Simulation summary

At the SevenNet-l3i5 (machine-learned potential) level, Co1 Li2 Mn3 O8 in R-3m shows a volume of 10.2 Å³/atom. At the PBE level, Cl2 Cu2 P2 Si1 in Fmm2 shows a density of 2.878 g/cm³, a mean distance to the nearest neighbour of 2.158 Å, a lattice constant a of 5.644 Å, a lattice constant b of 8.672 Å, a lattice constant c of 13.58 Å and a mean distance from the Si site to its 4 nearest neighbours of 2.182 Å. At the PBEsol level, Hf1 N5 Zr4 in I4/m shows a volume of 11.7 Å³/atom. According to PET-OMat-S (machine-learned potential), Al2 Ir1 Li1 in Fm-3m has a shear modulus (Hill average) of 60.74 GPa, a Young's modulus (Hill average) of 158.5 GPa, an elastic constant C11 of 169.3 GPa, an elastic constant C12 of 118.2 GPa, an elastic constant C44 of 107.0 GPa and a Poisson's ratio (Hill average) of 0.305. According to LDA, Cd1 Ni4 O8 Zn1 in F-43m has a formation energy of -1.17 eV/atom. At the PBE+D3(BJ) level, Al3 As2 P1 in P3m1 (-0.5% biaxial strain in the (0001) plane) shows an energy relative to the unstrained cell of 0.592 meV/atom and a mean in-plane stress, positive in tension of -0.875 GPa. At the PBE+D3(BJ) level, Hf3 S1 Se3 Te4 Zr1 in Cm (+0.8% uniaxial strain along [010]) shows a longest distance from S to its first shell of neighbours of 2.555 Å and a mean transverse strain of -0.155 %. According to PBEsol, an atomically thin sheet of Bi2 Se1 Te2 has a lattice constant a of 4.262 Å, a mean distance to the nearest neighbour of 3.037 Å, a height between the outermost atoms of 7.207 Å, a shortest distance from Se to its first shell of neighbours of 3.072 Å and a longest distance from Se to its first shell of neighbours of 3.072 Å. At the PBEsol level, wurtzite cadmium(II) oxide (+2% biaxial strain in the (0001) plane) shows an energy relative to the unstrained cell of 2.618 meV/atom and a mean in-plane stress, positive in tension of 0.889 GPa. At the PBEsol level, In2 N5 Sc2 Y1 in Imm2 (remark: doubtful: it includes the strain energy of another functional's geometry) shows a formation energy of -1.10 eV/atom. According to PBE, hafnium zirconate in C2/m (+0.5% biaxial strain in the (010) plane) has a lattice constant a of 12.02 Å, a lattice constant b of 3.589 Å, a lattice constant c of 6.276 Å, a density of 8.315 g/cm³, a mean distance to the nearest neighbour of 2.207 Å and a shortest distance from Hf to its first shell of neighbours of 2.205 Å. According to LDA, Co9 Nb1 Ta1 Ti1 in P4mm (remark: doubtful: it includes the strain energy of another functional's geometry) has a formation energy of -0.32 eV/atom. According to B3LYP+D3(BJ), HfGeTi2O8 in Pmm2 has a computed band gap of 4.36 eV. At the HSE06 level, Ba2FeNbO6 in P4/mmm (P4/mmm order with 33% unlike pairs) (remark: not the ground state) shows a largest spin moment on one atom of 4.234 μB. At the PBE level, Nb1 O8 Si2 Y1 in I-4 shows a volume of 10.2 Å³/atom. According to PBEsol, an atomically thin sheet of Hg1 S2 Sb1 Se1 (+3.2% biaxial strain in its plane) has an energy relative to the unstrained cell of 6.979 meV/atom and a mean in-plane stress, positive in tension of 0.838 N/m. According to r2SCAN, CuAu-I AlGaAs₂ (-0.5% uniaxial strain along [100]) has a volume of 22.8 Å³/atom. According to PBEsol, Ga1 O4 Sc1 Zn1 in R3m (on the lattice of InGaZnO4) has a computed smallest direct gap of 2.200 eV. According to PBEsol, Al4 Co1 Ni3 in Im-3m (+1% biaxial strain in the (001) plane) has a magnetic moment of 0.10 μB/atom. At the rVV10 level, Al1 Mo4 W3 in P2 shows a density of states within about 0.2 eV of the Fermi level of 0.558 states/eV per atom. Measurements on Sn (I4/mmm) find a volume of 29.51 Å³/atom (diffraction). According to PBEsol, bct Sn in I4/mmm has a volume of 26.4 Å³/atom. At the RPBE+D3 level, Ga1 In1 Se1 Te1 in R3m (+1.2% biaxial strain in the (0001) plane) shows an energy relative to the unstrained cell of 1.903 meV/atom and a mean in-plane stress, positive in tension of 0.879 GPa. According to PBEsol, In1 N4 Sc3 in Pmmm has a lattice constant a of 3.204 Å, a lattice constant b of 4.528 Å, a lattice constant c of 6.372 Å, a density of 5.492 g/cm³ and a mean distance to the nearest neighbour of 2.238 Å. According to PBEsol, Br2 Fe1 Ni1 P2 in Pm has a lattice constant a of 5.288 Å, a lattice constant b of 3.383 Å, a lattice constant c of 5.610 Å, a density of 5.573 g/cm³, a mean distance to the nearest neighbour of 2.253 Å and a β of the conventional cell of 93.36 °. At the LDA level, an atomically thin sheet of As1 Hg3 I1 Se4 (+2% biaxial strain in its plane) shows a computed band gap of 2.08 eV. According to PBE, Ni1 Pd1 in R-3m has a Drude plasma energy (along c) of 6.517 eV, a resistivity times mean free path, ρλ (mean over directions) of 5.340 10⁻¹⁶ Ω m², a resistivity times mean free path, ρλ (in the basal plane) of 5.457 10⁻¹⁶ Ω m² and a resistivity times mean free path, ρλ (along c) of 5.121 10⁻¹⁶ Ω m². According to PBEsol, Ca2 I1 N1 in R-3m has a lowest optical phonon at the zone centre (negative if imaginary) of 82.07 cm⁻¹. At the PBE level, Bi2 Cl1 O4 Y1 in P4/mmm (+2.25% uniaxial strain along [001]) shows a mean transverse strain of -0.209 %. According to r2SCAN, an atomically thin sheet of Bi3 S3 Sb1 Te3 (remark: doubtful) has an ionization potential of 5.88 eV. According to MACE-MPA-0 (machine-learned potential), Ca2AgO6I in Fm-3m has a formation energy of -1.43 eV/atom. At the rev-vdW-DF2 level, Al1 B1 N2 in P-3m1 shows a volume of 12.4 Å³/atom. According to PBE, S8 Sn3 Ti1 in R-3m (remark: doubtful: it includes the strain energy of another functional's geometry) has a formation energy of -0.56 eV/atom.